Calculated properties

Task: estimate the DFT-PBEsol result for Fe3Co2Pd [P4/mmm] (fixed Fe3Co2Ni cell).
Answer: density of states within about 0.2 eV of the Fermi energy 1.002 states/eV per atom, electron spin polarization in an energy window around EF -73.53 % and maximum site-projected spin moment 2.706 μB

Task: estimate the SCAN result for MoRu2Ir2Al4 [P3m1] (+3% uniaxial strain along [0001]).
Answer: density of states within about 0.2 eV of the Fermi energy 0.647 states/eV per atom, strain energy Es 5.817 meV atom⁻¹ and σ (uniaxial, tension positive) 3.770 GPa

Q: What does revPBE give for RuAg [Cmmm]?
A: The density of states within about 0.2 eV of the Fermi energy is 1.197 states/eV per atom, the ⟨vF⟩ is 4.004 10⁵ m/s, the electron spin polarization in an energy window around EF is 6.71 % and the maximum site-projected spin moment is 0.689 μB.

Q: What does AM05 give for Pt3Pd [Cmmm] (+1% uniaxial strain along [100])?
A: The density of states within about 0.2 eV of the Fermi energy is 1.812 states/eV per atom.

Task: estimate the SCAN result for ordered Sn0.25Si0.25Ge0.5 [R3m] (remark: doubtful).
Answer: density of states within about 0.2 eV of the Fermi energy 0.038 states/eV per atom

Q: What does DFT-r2SCAN give for MnFePd3Ni3 [Pmmm] (+2.4% uniaxial strain along [010], other dimensions held)?
A: The density of states within about 0.2 eV of the Fermi energy is 0.494 states/eV per atom, the electron spin polarization in an energy window around EF is -43.96 %, the maximum site-projected spin moment is 4.036 μB, the strain energy Es is 5.783 meV atom⁻¹ and the σ (uniaxial, tension positive) is 5.811 GPa.

Task: estimate the PBE+D3(BJ) result for α-SnO [P4/nmm] (-2.25% biaxial strain in the (001) plane, other dimensions held).
Answer: density of states within about 0.2 eV of the Fermi energy 0.071 states/eV per atom, strain energy Es 10.25 meV atom⁻¹ and mean in-plane stress (negative in compression) -4.275 GPa

Q: What does DFT-PBE give for MgHg2PbO4 [Pmmm] (external pressure of 3 GPa) (remark: doubtful)?
A: The density of states within about 0.2 eV of the Fermi energy is 0.108 states/eV per atom.

Q: What does DFT-r2SCAN give for Sr2TiRuO6 [P4/mmm] (external pressure of 1.5 GPa)?
A: The density of states within about 0.2 eV of the Fermi energy is 0.133 states/eV per atom, the electron spin polarization in an energy window around EF is -86.59 % and the maximum site-projected spin moment is 1.423 μB.

Q: What does DFT-PBEsol give for Fe2As [P4/nmm] (treated as non-magnetic)?
A: The density of states within about 0.2 eV of the Fermi energy is 2.057 states/eV per atom and the energy difference E − E(FM start) is 145.3 meV per Fe atom.

Task: estimate the DFT-r2SCAN result for SiC [P3m1] (external pressure of 2 GPa).
Answer: density of states within about 0.2 eV of the Fermi energy 0.168 states/eV per atom

Q: What does DFT-r2SCAN give for L12 TaCo3 [Pm-3m]?
A: The density of states within about 0.2 eV of the Fermi energy is 0.803 states/eV per atom and the ⟨vF⟩ is 2.911 10⁵ m/s.

Task: estimate the DFT-PBEsol result for Zn3Sn2Te5 [C2/m].
Answer: density of states within about 0.2 eV of the Fermi energy 0.233 states/eV per atom

Q: What does DFT-PBE give for MnGe [P213] (-1.5% biaxial strain in the (001) plane)?
A: The density of states within about 0.2 eV of the Fermi energy is 0.433 states/eV per atom, the electron spin polarization in an energy window around EF is -19.27 % and the maximum site-projected spin moment is 2.264 μB.
Measurements on MnGe (P213) find an ordered moment of 1.81 μB (for Mn, in a model of a helix of constant moment, at 1.8 K, by neutron diffraction, on a powder).

Task: estimate the r2SCAN+rVV10 result for RuNiSi4 [R-3m].
Answer: density of states within about 0.2 eV of the Fermi energy 0.326 states/eV per atom

Task: estimate the DFT-PBEsol result for YAlS3 [Pm-3m] (at 2.5 GPa).
Answer: density of states within about 0.2 eV of the Fermi energy 0.118 states/eV per atom

Q: What does DFT-r2SCAN give for W2Co [Fmmm] (fixed Fe2Co cell)?
A: The density of states within about 0.2 eV of the Fermi energy is 0.648 states/eV per atom and the ⟨vF⟩ is 5.225 10⁵ m/s.

Task: estimate the DFT-r2SCAN result for RbWP2F [P4/mmm].
Answer: density of states within about 0.2 eV of the Fermi energy 0.513 states/eV per atom

Q: What does rev-vdW-DF2 give for TiNiSi4 [F222] (external pressure of 20 GPa)?
A: The density of states within about 0.2 eV of the Fermi energy is 0.542 states/eV per atom.

Q: What does WC give for TlCu4S3 [P4/mmm]?
A: The density of states within about 0.2 eV of the Fermi energy is 0.460 states/eV per atom.

Task: estimate the SCAN result for ScPt3B [Pm-3m] (fixed ScRh3B cell) (remark: doubtful: the average over energy may be far from the value at the Fermi level itself, and can even change the other way).
Answer: density of states within about 0.2 eV of the Fermi energy 0.543 states/eV per atom

Task: estimate the DFT-PBE result for HfTiB2 [P21/m].
Answer: density of states within about 0.2 eV of the Fermi energy 0.509 states/eV per atom

Task: estimate the DFT-PBE result for L10 TiGa [P4/mmm].
Answer: density of states within about 0.2 eV of the Fermi energy 0.726 states/eV per atom and ⟨vF⟩ 4.164 10⁵ m/s

Task: estimate the LAK result for HfV2C2Si [P3m1].
Answer: density of states within about 0.2 eV of the Fermi energy 0.547 states/eV per atom

Task: estimate the DFT-PBEsol result for Hg3Se2Te [P-3m1] (fixed Pb3Se2Te cell).
Answer: density of states within about 0.2 eV of the Fermi energy 0.660 states/eV per atom

Task: estimate the DFT-r2SCAN result for fcc Co.
Answer: density of states within about 0.2 eV of the Fermi energy 0.663 states/eV per atom, ⟨vF⟩ 5.388 10⁵ m/s, electron spin polarization in an energy window around EF -60.96 % and maximum site-projected spin moment 1.946 μB
In the lab, Co (cubic close-packed (fcc), nanocrystalline, Fm-3m) shows an ordered moment of 1.8 μB (film, 21.6 nm, for Co, 300 K, SQUID magnetometry).

Q: What does WC give for ThFe2 [Fd-3m] (FM spin arrangement)?
A: The density of states within about 0.2 eV of the Fermi energy is 1.368 states/eV per atom, the electron spin polarization in an energy window around EF is -51.64 % and the maximum site-projected spin moment is 1.629 μB.

Q: What does DFT-PBE give for a two-dimensional crystal of CoPd5Br2?
A: The density of states within about 0.2 eV of the Fermi energy is 1.123 states/eV per atom, the electron spin polarization in an energy window around EF is -48.78 % and the maximum site-projected spin moment is 2.276 μB.

Q: What does DFT-PBEsol give for AuHgPbP2 [Cm]?
A: The density of states within about 0.2 eV of the Fermi energy is 0.344 states/eV per atom.

Q: What does DFT-PBEsol give for Pt2Mo-type VNi2?
A: The density of states within about 0.2 eV of the Fermi energy is 0.849 states/eV per atom, the ⟨vF⟩ is 3.526 10⁵ m/s, the direction-averaged Drude plasma frequency is 5.383 eV and the ρ × λ (directional average) is 6.649 10⁻¹⁶ Ω m².

Task: estimate the DFT-PBEsol result for Ni3Te2 [P21/m] (+1% equibiaxial strain in (001), other strain components zero).
Answer: density of states within about 0.2 eV of the Fermi energy 0.828 states/eV per atom, strain energy Es 1.902 meV atom⁻¹ and mean in-plane stress (negative in compression) 2.038 GPa

Q: What does LAK give for rock-salt VC [Fm-3m]?
A: The density of states within about 0.2 eV of the Fermi energy is 0.546 states/eV per atom and the ⟨vF⟩ is 4.872 10⁵ m/s.